Computed values

Hf3ZrC2N2 (Pmm2) by DFT (PBEsol) -> average volume per atom 12 Å³ per atom
CsRbNa<sub>2</sub>Ti<sub>2</sub>O<sub>6</sub> (Amm2) by MACE-MPA-0 (machine-learned potential) -> average volume per atom 16 Å³ per atom
InAl3As2Sb2 (R3m), at 1.5 GPa by HSE06 hybrid DFT -> average volume per atom 27 Å³ per atom
Hf2WGa3 (R-3m) by r2SCAN meta-GGA -> density of states N(E) averaged over approximately E<sub>F</sub> ± 0.2 eV 0.460 states/eV per atom
LiHgSBr (P3m1) by DFT-LDA -> frequency of the lowest Γ-point optical mode (negative values denote imaginary frequencies) 33.06 cm⁻¹
indium gallium phosphide (InGaP<sub>2</sub>) (Pmn2<sub>1</sub>) by r2SCAN meta-GGA -> calculated density 4.472 g/cm3, average nearest-neighbor distance ⟨d<sub>NN</sub>⟩ 2.406 Å, unit-cell parameter a 3.994 Å, b 6.976 Å, unit-cell edge length c 6.570 Å, P-site bond length averaged over the 4 nearest neighbours 2.462 Å
As<sub>4</sub>O<sub>7</sub> (P-1) by HSE06 hybrid DFT -> θ<sub>D</sub>^el 294.1 K
AlGa<sub>3</sub>P<sub>3</sub>As (Pm) by r2SCAN meta-GGA -> theoretical energy band gap 1.6 eV
HfGeSe (P4/nmm) by PET-OMAD-S (machine-learned potential) -> average volume per atom 18 Å³ per atom [observed: volume 18.61 Å³/atom (diffraction)]
lithium cadmium gallium telluride (LiCdGaTe<sub>3</sub>) (Cm) by MACE-MPA-0 (machine-learned potential) (remark: without LO-TO splitting) -> highest optical phonon frequency at Γ 341 cm⁻¹
magnesium cadmium zinc oxide (MgCdZnO<sub>3</sub>) (Imm2) by HSE06 hybrid DFT -> theoretical min. direct gap 2.284 eV
Cd<sub>2</sub>MnI<sub>5</sub>Cl (Cm), +3% uniaxial strain parallel to [100] by r2SCAN+rVV10 -> average volume per atom 34 Å³ per atom
Mg<sub>3</sub>Se<sub>2</sub>Te (Imm2) by AM05 -> polycrystalline shear wave velocity 2.049 km s⁻¹, θ<sub>D</sub>^el 223.9 K
hexagonal Ni<sub>3</sub>Sn, ε = +2.4% along [1-100], all other strain components zero by r2SCAN meta-GGA (remark: without LO-TO splitting) -> highest optical phonon frequency at Γ 262 cm⁻¹
Fe5NiGa2 (I4/mmm) by r2SCAN meta-GGA -> average volume per atom 12 Å³ per atom
Al3BAs4 (Pmm2) by DFT (PBEsol) -> average volume per atom 20 Å³ per atom
rubidium magnesium thallium fluoride (RbMgTlF<sub>4</sub>) (I4mm) by SevenNet-l3i5 (machine-learned potential) -> K<sub>0</sub> 32 GPa
ScAgAl intermetallic (P-6m2) by HSE06 hybrid DFT -> density of states N(E) averaged over approximately E<sub>F</sub> ± 0.2 eV 0.576 states/eV per atom, average electron speed at the Fermi level 5.107 10⁵ m/s, G<sub>H</sub> 53.64 GPa, Young's modulus E in the Hill approximation 133.6 GPa, c<sub>11</sub> 183.2 GPa, c<sub>12</sub> 57.91 GPa
Ti2MoRu (P4/mmm) by SevenNet-0 (machine-learned potential) -> G<sub>H</sub> 38.52 GPa, Young's modulus E in the Hill approximation 108.9 GPa, c<sub>11</sub> 284.1 GPa, c<sub>12</sub> 183.7 GPa, c<sub>13</sub> 176.2 GPa, c<sub>33</sub> 262.5 GPa
scandium selenide (Sc<sub>2</sub>Se) (P6<sub>3</sub>mc), same cell size and shape as Sc<sub>2</sub>S by MACE-MPA-0 (machine-learned potential) (remark: without LO-TO splitting) -> highest optical phonon frequency at Γ 271 cm⁻¹
lithium niobium bismuth oxide (Li<sub>3</sub>Nb<sub>2</sub>BiO<sub>9</sub>) (P-3m1) by B3PW91 -> theoretical energy band gap 3.4 eV
BiSb3O8 (C2) by DFT (PBEsol) -> static dielectric constant ε<sub>0</sub> 23
Ta<sub>2</sub>VPt intermetallic (P4/mmm) by OFR2 -> average volume per atom 16 Å³ per atom
osbornite (titanium nitride) by PBEsol+DMFT -> maximum dynamically screened moment of a d shell in the paramagnetic state 0.108 μ_B, highest instantaneous on-site magnetic moment of the d electrons 1.427 μ_B, mass enhancement m*/m 1.190
calcium strontium iodide (Ca<sub>2</sub>SrI<sub>6</sub>) (P-62m) by MACE-MPA-0+D3(BJ) (machine-learned potential) (remark: without LO-TO splitting) -> highest optical phonon frequency at Γ 158 cm⁻¹
In4Sb3P (Cm), -1% uniaxial strain along [001] by DFT (PBEsol) (remark: without LO-TO splitting) -> highest optical phonon frequency at Γ 284 cm⁻¹
Cd<sub>5</sub>S<sub>2</sub>SeTe<sub>2</sub> (R3m) by PET-OMat-S (machine-learned potential) (remark: without LO-TO splitting) -> highest optical phonon frequency at Γ 270 cm⁻¹
Au<sub>2</sub>N<sub>2</sub>C<sub>2</sub>SO (Pm) by rVV10 -> average volume per atom 18 Å³ per atom
vanadium pentoxide (V<sub>2</sub>O<sub>5</sub>) (P-1) by rVV10 (remark: doubtful) -> unit-cell parameter a 4.282 Å, unit-cell edge length c 6.724 Å, minimum distance from O to its nearest neighbors 1.600 Å
molybdenum vanadium carbide (MoVC<sub>2</sub>) (P6<sub>3</sub>/mmc) by DFT (PBEsol) -> ΔE<sub>f</sub> -0.2 eV atom⁻¹
fluorite-type PtGa<sub>2</sub>, +1% uniaxial strain parallel to [001] by HSE06 hybrid DFT -> frequency of the lowest Γ-point optical mode (negative values denote imaginary frequencies) 162.1 cm⁻¹
CaSnN2 (I-42d) by DFT (PBEsol) -> ΔE<sub>f</sub> -0.5 eV atom⁻¹